Simulation summary

- AlF3 (Pm-3m): PBEsol volume 12 Å³ per atom; vs expt.: AlF3 (R-3c): volume 10.90 Å³/atom (diffraction)
- Pt<sub>2</sub>InP (#31), uniaxial strain ∥ [001]: -1%: PET-OMAD-S (machine-learned potential) volume 17 Å³ per atom
- Fe2CoNi (P4/mmm), -0.5% biaxial strain in the (001) plane: PW91 density of states within about 0.2 eV of the Fermi level 0.999 states/eV per atom, mean Fermi velocity 3.058 10⁵ m/s, spin polarisation near the Fermi level -68.37 %, largest spin moment on one atom 2.631 μB
- ZrNbN<sub>2</sub> (#123), (001)-plane biaxial strain: +0.5%: PBE calculated band gap 0.0 eV
- corundum-type gallium oxide: SevenNet-l3i5 (machine-learned potential) formation energy -1.8 eV per atom; vs expt.: Ga2O3 (C2/m): formation enthalpy -1080 kJ/mol, or -2.24 eV/atom (298 K)
- HgZnTe<sub>2</sub> (#160), +3.6% (11-20) biaxial strain, out-of-plane dimension fixed: PBE mean distance to the nearest neighbour 2.794 Å, shortest distance from Hg to its first shell of neighbours 2.894 Å, longest distance from Hg to its first shell of neighbours 2.940 Å
- MgCdHg<sub>3</sub>Te<sub>5</sub> (#44): PBEsol (remark: without LO-TO splitting) highest zone-center phonon 258 cm⁻¹
- Cd<sub>6</sub>S<sub>3</sub>Se<sub>2</sub>Te (#8), uniaxial strain ∥ [001]: -1.5%: PBE+D4 electron effective mass 0.09 electron masses
- Hf<sub>2</sub>Ta<sub>2</sub>NbC<sub>5</sub> (#166), (0001)-plane biaxial strain: +1%: SevenNet-l3i5 (machine-learned potential) volume 12 Å³ per atom
- InAl<sub>5</sub>As<sub>6</sub> (#156), strained +1.2% in shear between [1-100] and [11-20]: MS2 hole mass (harmonic mean over directions) 0.299 m_e
- Ta<sub>2</sub>AsP (#44), (001)-plane biaxial strain: -1%: PBE volume 17 Å³ per atom
- GaAl<sub>2</sub>P<sub>2</sub>Sb (#44): r2SCAN hole mass (harmonic mean over directions) 0.257 m_e